{"formula": "monoclinic Ba2WO5", "sg": "C2/c", "xc": "HSE06", "θ_D^el [K]": 321.9}
{"formula": "rhombohedral Sr2SbI", "sg": "R-3m", "xc": "M11", "calculated band gap [eV]": 5.82}
{"formula": "A-type Y2O3", "sg": "P-3m1", "case": "+1.6% (0001) biaxial strain", "xc": "r2SCAN", "remark": "without LO-TO splitting", "highest-frequency Γ mode without LO–TO splitting [1/cm]": 482, "measured": "unstrained Y2O3 (Ia-3): highest zone-centre phonon = 592 cm⁻¹ (powder, Raman)"}
{"formula": "trigonal Ga2AlN2As", "sg": "P3m1", "xc": "WC", "near-Fermi-level density of states (DOS, window half-width ≈ 0.4 eV) [states/eV per atom]": 0.124}
{"formula": "tetragonal AgCd2GaSe4", "sg": "I-42m", "xc": "HSE06", "electron effective mass [m₀]": 0.11}
{"formula": "rhombohedral GaAlO3", "sg": "R3m", "case": "at a pressure of 0.5 GPa", "xc": "LDA (VWN)", "calculated band gap [eV]": 1.92, "measured": "GaAlO3 (alloy, R-3c): band gap = 6.45 eV (film, XPS energy-loss onset)"}
{"formula": "Nb2GaC MAX phase", "sg": "P63/mmc", "xc": "r²SCAN+D3(BJ)-ATM", "near-Fermi-level density of states (DOS, window half-width ≈ 0.2 eV) [states/eV per atom]": 0.416}
{"formula": "trigonal BaMgAg2V2O8", "sg": "P-3", "xc": "HLE16", "remark": "doubtful", "electron effective mass [m₀]": 7.11}
{"formula": "rhombohedral Ga2Al2BAs5", "sg": "R3m", "case": "+1.5% (10-10) biaxial strain", "xc": "GFN1-xTB (tight binding)", "E_strain [meV/atom]": 3.639, "avg. in-plane stress (+ = tension) [GPa]": 1.865}
{"formula": "monoclinic Hg2Cd2Se3Te", "sg": "Pm", "case": "+1.5% (100) biaxial strain", "xc": "PBEsol", "lowest optical phonon frequency at Γ (imaginary shown as negative) [1/cm]": 21.74}
{"formula": "SrIrNiP2", "sg": "I-4m2", "xc": "MACE-MPA-0 (machine-learned potential)", "remark": "without LO-TO splitting", "highest-frequency Γ mode without LO–TO splitting [1/cm]": 311}
{"formula": "orthorhombic HfPd5", "sg": "Cmmm", "case": "lattice parameters set to VPd5 values", "xc": "HSE06", "remark": "without LO-TO splitting", "highest-frequency Γ mode without LO–TO splitting [1/cm]": 223}
{"formula": "hexagonal Hf2GaP", "sg": "P63/mmc", "xc": "HSE06", "elastic constant C33 [GPa]": 198.6, "elastic constant C44 [GPa]": 108.1, "Voigt-Reuss-Hill Poisson ratio ν_VRH": 0.261, "isotropic aggregate V_P [km s⁻¹]": 4.699, "v_t (polycrystal) [km s⁻¹]": 2.672, "θ_D^el [K]": 331.2}
{"formula": "AlN", "sg": "R3m", "case": "-1.6% uniaxial strain along [0001]", "xc": "PET-OMat-S (machine-learned potential)", "V/N [Å^3/atom]": 10.5, "measured": "unstrained AlN (P63mc): volume = 10.43 Å³/atom (diffraction)"}
{"formula": "WRuIr2", "sg": "Cmcm", "xc": "PBEsol", "resistivity ρ at 300 K [μΩ cm]": 11.2}
{"formula": "tetragonal BaVNiP2", "sg": "I-4m2", "case": "-0.8% (110) biaxial strain", "xc": "HSE06", "calculated band gap [eV]": 0.00}
{"formula": "tetragonal YZrP2", "sg": "P4/mmm", "xc": "HSE06", "remark": "doubtful: it includes the strain energy of another functional's geometry", "heat of formation [eV per atom]": -1.64}
{"formula": "monoclinic Li5NbO5", "sg": "C2/m", "xc": "HSE06", "V/N [Å^3/atom]": 9.6}
{"formula": "monoclinic Ag3As11", "sg": "Cm", "case": "+1% (001) biaxial strain", "xc": "HSE06", "remark": "doubtful: a label or description may not fit the structure that was computed", "strain component in the direction normal to (001) [%]": -0.686}
{"formula": "tetragonal CsRbCaH4", "sg": "I4mm", "xc": "HSE06", "calculated minimum direct band gap [eV]": 4.196}
{"formula": "monoclinic NiSn", "sg": "P21/m", "case": "lattice parameters set to CuSn values", "xc": "PBEsol+DMFT", "largest paramagnetic-state d-shell local moment at long times [μB]": 0.087, "largest instantaneous d-shell moment m_inst [μB]": 0.985, "quasiparticle mass renormalization": 1.371}
{"formula": "rock-salt CdO", "case": "[001] axis strained by -2.4%, remaining dimensions unchanged", "xc": "LDA", "near-Fermi-level density of states (DOS, window half-width ≈ 0.2 eV) [states/eV per atom]": 0.155, "Fermi velocity averaged over the Fermi surface [10⁵ m/s]": 2.331, "E_strain [meV/atom]": 6.471, "uniaxial stress (tension positive) [GPa]": -7.187}
{"formula": "Zn2SiTe4", "sg": "I-42m", "xc": "LAK", "calculated band gap [eV]": 1.84}
{"formula": "hexagonal Hf4ZnSnC2", "sg": "P-6m2", "xc": "SevenNet-l3i5 (machine-learned potential)", "bulk elastic modulus [GPa]": 132}
{"formula": "orthorhombic ZrCuInAl", "sg": "Pmmm", "xc": "LDA", "V/N [Å^3/atom]": 17.0}
{"formula": "CdLa2SiO6", "sg": "R-3", "xc": "HSE06", "unit-cell edge length a [Å]": 5.664, "unit-cell edge length c [Å]": 13.25, "mass density [g/cm³]": 6.961, "average distance from each atom to its closest neighbor [Å]": 1.964}
{"formula": "CdHgSSe", "sg": "P3m1", "xc": "PBEsol", "elastic constant C44 [GPa]": 13.05, "Voigt-Reuss-Hill Poisson ratio ν_VRH": 0.375, "isotropic aggregate V_P [km s⁻¹]": 3.388, "v_t (polycrystal) [km s⁻¹]": 1.515, "θ_D^el [K]": 170.2}
{"formula": "monoclinic RbGaBr3", "sg": "C2/m", "xc": "r²SCAN+D3(BJ)-ATM", "directionally averaged hole effective mass (harmonic mean) [m₀]": 1.981}
{"formula": "tetragonal Na2CuAsSe4", "sg": "I-42m", "case": "lattice parameters set to Na2CuAsS4 values", "xc": "r2SCAN", "average distance from each atom to its closest neighbor [Å]": 2.391, "average of the 2 shortest interatomic distances from the Se site [Å]": 2.319}
{"formula": "Fe2Pt2Al", "sg": "C2/m", "xc": "MACE-MPA-0 (machine-learned potential)", "lowest optical phonon frequency at Γ (imaginary shown as negative) [1/cm]": 94.24}
{"formula": "B19 TiAu martensite", "case": "(001) plane strained biaxially by +1.5%, remaining dimensions unchanged", "xc": "MS-PBEl", "net spin moment [μB per atom]": 0.58}
{"formula": "monoclinic Ca3HfZr2Bi6", "sg": "C2/m", "xc": "r2SCAN", "near-Fermi-level density of states (DOS, window half-width ≈ 0.4 eV) [states/eV per atom]": 0.256, "maximum phonon frequency at Γ (simulation cell) [1/cm]": 179.8, "mixing enthalpy with respect to R-3m CaZrBi2 and R-3m CaHfBi2 [meV/atom]": -0.015}